Calculated properties

Task: estimate the PBE result for the gold bismuth oxide AuBiO$_{2}$ in P4mm, no. 99.
Answer: heat of formation -0.30 eV per atom

Q: What does PET-OMat-S (machine-learned potential) give for In$_{2}$B$_{3}$Al$_{3}$N$_{8}$ in Pm, no. 6?
A: The average volume per atom is 10.0 Å^3/atom.

Q: What does PBE+D3(BJ) give for Mo3ReS8 in P-6m2 (+3% biaxial strain in the (0001) plane)?
A: The ε$_{⊥}$ (normal to the (0001) plane) is -1.117 %.

Task: estimate the PET-OMat-S+D3(BJ) (machine-learned potential) result for the mercury lead telluride HgPbTe$_{2}$ in P$\bar{4}$m2, no. 115.
Answer: average volume per atom 41.1 Å^3/atom

Q: What does MACE-MPA-0 (machine-learned potential) give for Pb$_{2}$PNbO$_{6}$ in Pmm2, no. 25?
A: The average volume per atom is 15.3 Å^3/atom.

Task: estimate the PBE result for Sr2RuSnO6 in I4/m (+1% biaxial strain in the (100) plane) (remark: not the ground state).
Answer: average volume per atom 13.3 Å^3/atom

Task: estimate the mBJ result for ScAlSi$_{2}$O$_{7}$ in C2, no. 5.
Answer: computed energy gap 6.10 eV

Task: estimate the PET-OMat-S (machine-learned potential) result for the titanium tungsten oxide TiWO$_{5}$ in Amm2, no. 38.
Answer: average volume per atom 13.4 Å^3/atom

Task: estimate the r2SCAN result for LaYSc$_{8}$Ga$_{2}$N$_{12}$ in C2/m, no. 12.
Answer: volumetric mass density 5.107 g/cc, average nearest-neighbour interatomic distance 2.221 angstrom, a 9.236 angstrom, b-axis length 9.219 angstrom, unit-cell edge length c 7.213 angstrom and β angle of the conventional unit cell 108.6 deg

Q: What does r2SCAN give for Y$_{3}$BiO$_{4}$Se$_{2}$ in Amm2, no. 38 ((010) biaxial strain, ε = +1%) (remark: doubtful: the k-points may have missed a band edge, or a crossing of bands)?
A: The direction-averaged hole mass m$_{h}$ (harmonic mean) is 0.726 m_0.

Task: estimate the PET-MAD-S 1.6 (machine-learned potential) result for Nb$_{3}$AsP$_{2}$ in Cm, no. 8.
Answer: min. optical phonon freq. at Γ (imag. as negative) 118.4 cm^-1

Experiment gives CdS (F-43m) a volume of 24.81 Å³/atom (diffraction).
Task: estimate the PET-OMat-S (machine-learned potential) result for zinc-blende CdS in F-43m.
Answer: average volume per atom 26.1 Å^3/atom

Q: What does r2SCAN give for the hafnium titanium carbide HfTiC$_{2}$ in R$\bar{3}$m, no. 166 (under biaxial strain of -2.25% in the (0001) plane, other dimensions fixed)?
A: The average nearest-neighbour interatomic distance is 2.195 angstrom, the d$_{min}$(Hf–first shell) is 2.251 angstrom and the longest Hf–X distance (X = first-shell neighbor) is 2.251 angstrom.

Q: What does PBE give for the scandium indium nitride Sc$_{2}$InN$_{3}$ in P$\bar{3}$m1, no. 164 (+2% uniaxial deformation along [0001], cell otherwise fixed)?
A: The CBM effective mass is 0.52 m_0.

Task: estimate the PBE0 result for BaHfO$_{2}$S in P4/mmm, no. 123.
Answer: computed lowest direct bandgap 4.259 eV

Q: What does rev-vdW-DF2 give for Re2Se3Te in P3m1?
A: The heat of formation is 0.00 eV per atom.

Task: estimate the PBEsol result for ZrNb5N6 in C2/m.
Answer: a 9.865 angstrom, b-axis length 4.395 angstrom, unit-cell edge length c 6.247 angstrom, volumetric mass density 8.268 g/cc, average nearest-neighbour interatomic distance 2.173 angstrom and β angle of the conventional unit cell 108.4 deg

Task: estimate the PBE result for the indium gold oxide InAuO in Cmme, no. 67 (remark: doubtful).
Answer: D(E) averaged from about 0.2 eV below to about 0.2 eV above E$_{F}$ 0.066 states/eV per atom

Task: estimate the rev-vdW-DF2 result for GeSnO$_{2}$ in P4mm, no. 99.
Answer: CBM effective mass 0.29 m_0

Task: estimate the PET-MAD-S 1.6 (machine-learned potential) result for rocksalt GaP.
Answer: energy relative to zinc blende 493.8 meV/atom

In the lab, unstrained SiC (4H, P63mc) shows a hole mass of 1 m_e (300 K).
Q: What does GFN1-xTB (tight binding) give for 4H-SiC in P6$_{3}$mc, no. 186 ((10$\bar{1}$0) biaxial strain, ε = -1.5%)?
A: The direction-averaged hole mass m$_{h}$ (harmonic mean) is 0.906 m_0, the total energy per atom referenced to zero strain is 7.386 meV/atom and the average in-plane stress (tensile positive) is -7.095 GPa.

Task: estimate the LDA result for Al8Te2Se3S3 in Cm.
Answer: computed energy gap 1.07 eV

Task: estimate the MACE-MPA-0 (machine-learned potential) result for Sn2SiN4 in Fd-3m.
Answer: calculated Vickers hardness (empirical relation) 18.51 GPa, longitudinal wave velocity of the polycrystalline aggregate 7.389 km s⁻¹, transverse sound velocity v$_{t}$ of the polycrystalline aggregate 4.314 km s⁻¹ and Debye temperature derived from elastic moduli 629.6 K

Task: estimate the PBEsol result for MnBO$_{3}$ in R$\bar{3}$, no. 148.
Answer: heat of formation -2.06 eV per atom